First-principles data

AlGa$_{2}$Pd$_{4}$Ca in No. 166 / r2SCAN-L (remark: doubtful) / density of states within about 0.4 eV of the Fermi level 0.361 states/eV per atom
Pt$_{2}$BaAs$_{2}$ in No. 139, neutral $\mathrm{v_{Ba}}$, 25-atom cell, from the pure elements / DFT-PBEsol / defect formation energy 4.19 eV
WPt2Cu in P4/mmm, (110) surface, 5.9 Å film / DFT-PBEsol / density of states within about 0.2 eV of the Fermi level 0.592 states/eV per atom
Lu$_{2}$O$_{3}$ (lutetia) in No. 167 / DFT-PBEsol / energy of formation -3.57 eV per atom [experiment: Lu2O3 (Ia-3): formation enthalpy = -1878 kJ/mol (powder, 298 K, combustion calorimetry)]
AlPd$_{6}$Ba$_{2}$Sb in No. 166, (11-20) slab, 6.8 Å film / optB88-vdW (remark: doubtful: the cells may differ in a second way, such as a distortion that only some of them made, so their differences needn't come from the stated change) / work function 4.00 eV
NiZnLaGe$_{2}$ in No. 119 / DFT-PBEsol / calculated band gap 0.00 eV
NiRhP in No. 189, (10-10) slab, 15.3 Å film / DFT-PBEsol / surface energy 1.80 J/m²
CoPdNi2 in I-4m2, (100) surface, 7.1 Å film / HISS (remark: doubtful: it includes the strain energy of another functional's geometry) / surface energy 1.14 J/m²